Calculated properties

Calculations on HgI (Fm-3m) with LDA yield an atomic volume of 29.9 Å³/atom. Measurements on HgI (I4/mmm) find a volume of 35.39 Å³/atom (diffraction).
With PBEsol, we obtain for gamma-Li3PO4 a formation enthalpy of -2.49 eV/atom. Experimentally, Li3PO4 (Pmn21) has a formation enthalpy of -2096 kJ/mol (powder, 298.15 K, evaluated thermochemical data).
With HSEsol, we obtain for rock salt MgO a calculated band gap E_g of 6.11 eV. In the lab, it shows a band gap of 8.0 eV (NaCl type).
Calculations on La2AgZnSb4 (P-4m2) with PBE yield a density of states within about 0.2 eV of the Fermi energy of 0.210 states/eV per atom.
With r2SCAN, we obtain for ScGaO3 (R-3) a formation enthalpy of -2.92 eV/atom.
Calculations on Y2O3 (R-3c) with MS2 yield an electron effective mass of 0.49 m_e.
With PBEsol, we obtain for LiPO3 (R-3c) a lowest ω_opt(Γ) (< 0 if imaginary) of 128.1 cm^-1, a ⟨ε_∞⟩ of 2.957, a polarization-averaged long-wavelength refractive index of 1.720 and a birefringence n_∥ − n_⊥ relative to the optic axis of -0.096.
With PBE, we obtain for LiCuO (I4/mmm) (shear strain of +3.38% between the [110] and [001] directions) (remark: doubtful) an electron effective mass of 0.68 m_e.
Calculations on TaNbN (P3m1) with PET-OMat-S (machine-learned potential) yield an atomic volume of 13.7 Å³/atom.
Calculations on LiAlHf2O6 (Pmm2) with PBEsol yield an atomic volume of 12.5 Å³/atom.
Calculations on CdMnTe2 (Cm) (uniaxial strain ∥ [010]: +0.75%) with PW91 yield a magnetic moment per atom of 0.00 Bohr magnetons per atom.
Calculations on Li2IBr (P4/mmm) with PET-OMat-S (machine-learned potential) yield a G_H of 13.96 GPa, an E_VRH of 34.41 GPa, an elastic constant C11 of 42.26 GPa, an elastic constant C12 of 7.55 GPa, an elastic constant C13 of 13.99 GPa and an elastic constant C33 of 37.34 GPa.
With PBE, we obtain for HfZrN2 (P-6m2) (P-6m2 order with 25% unlike pairs) a density of states within about 0.4 eV of the Fermi energy of 0.257 states/eV per atom.
With rev-vdW-DF2, we obtain for RhAl3 (Pm-3m) a lowest ω_opt(Γ) (< 0 if imaginary) of 118.6 cm^-1.
Calculations on Sb2SSeTe (R3m) (-0.75% (0001) biaxial strain) with PBE+D3(BJ) yield a lowest ω_opt(Γ) (< 0 if imaginary) of 50.77 cm^-1.
With PW91, we obtain for Ge2SSe (P21/m) (+1.2% biaxial strain in the (001) plane) a hole conductivity effective mass (directional harmonic mean) of 0.637 m_e.
With PBEsol, we obtain for a two-dimensional (2D) nanosheet of InSe (uniaxially strained in-plane by +2.4%, normal to a shortest lattice vector, remaining dimensions unchanged) (remark: doubtful) a hole conductivity effective mass (directional harmonic mean) of 3.124 m_e.
With PBE, we obtain for Sn3GeO8 (P2/m) a lattice parameter along the a axis of 4.732 angstrom, a lattice parameter b of 3.173 angstrom, a c-axis length of 9.499 angstrom, a D_calc of 6.483 g/cm³, a mean NN distance of 2.012 angstrom and an interaxial angle β in the conventional cell of 90.65 °.
Calculations on CuCo3PtNi3 (P-4m2) with PBEsol yield an atomic volume of 11.2 Å³/atom.
With PBE, we obtain for TaTiSi2 (R-3m) (-1% (0001) biaxial strain) a calculated band gap E_g of 0.00 eV.
Calculations on Pb2BiTaO6 (Amm2) with PBE yield an atomic volume of 17.9 Å³/atom.
Calculations on Ti4C3N (Pm-3m) (uniaxial strain ∥ [001]: -1.5%) with PET-MAD-S 1.6 (machine-learned potential) yield an atomic volume of 10.0 Å³/atom.
With vdW-DF-cx, we obtain for BaCa2Sn3O9 (P4/mmm) (in the BaSr2Sn3O9 lattice) an electron effective mass of 0.17 m_e.
Calculations on CaCdAl (P-62m) with AM05 yield a density of states within about 0.2 eV of the Fermi energy of 0.574 states/eV per atom.
Calculations on TaNbO5 (Pmn21) (uniaxial strain ∥ [001]: -3%) with PBE yield a calculated E_g^dir of 2.994 eV.
Calculations on a two-dimensional (2D) nanosheet of CrTe2 (uniaxial strain of +2% in the sheet plane, transverse to the shortest primitive vector) with PBEsol yield a mean NN distance of 2.668 angstrom, a height difference Δz between the highest and lowest atoms of 3.292 angstrom, a shortest Cr–X distance (X in the first shell) of 2.668 angstrom, a maximum first-shell Cr–neighbour separation r_max of 2.684 angstrom and a transverse in-plane strain ε_trans of -1.071 %.
With rev-vdW-DF2, we obtain for Ge2TiSbTe5 (P3m1) (remark: doubtful) a density of states within about 0.2 eV of the Fermi energy of 0.378 states/eV per atom and a spin polarisation in the vicinity of the Fermi level of 77.89 %.
With PBEsol, we obtain for CrF3 (R-3c) (without spin polarization) a calculated band gap E_g of 0.00 eV.
With PBE, we obtain for LaYO3 (P3m1) (+2.4% strain along [1-100], no Poisson relaxation) a total (electronic + ionic) dielectric constant of 27.4. In the lab, LaYO3 (Pnma) shows a static permittivity of 29 (film, La2O3 and Y2O3 combined 1:1).
With HSE06@PBE, we obtain for clinoenstatite (MgSiO3) (P21/c) (+3.38% shear strain between [010] and [001]) a calculated E_g^dir of 6.480 eV. As measured, unstrained MgSiO3 (enstatite, Pbca) has a band gap of 8.8 eV (300 K, normal-incidence specular reflectance).
Calculations on rock-salt LaAs (Fm-3m) with PBEsol yield a bulk modulus B of 72 GPa. Measurements on LaAs (Fm-3m) find a bulk modulus of 92 GPa.
Calculations on In4Al2As5Sb (Cm) with PBEsol yield a calculated E_g^dir of 0.155 eV.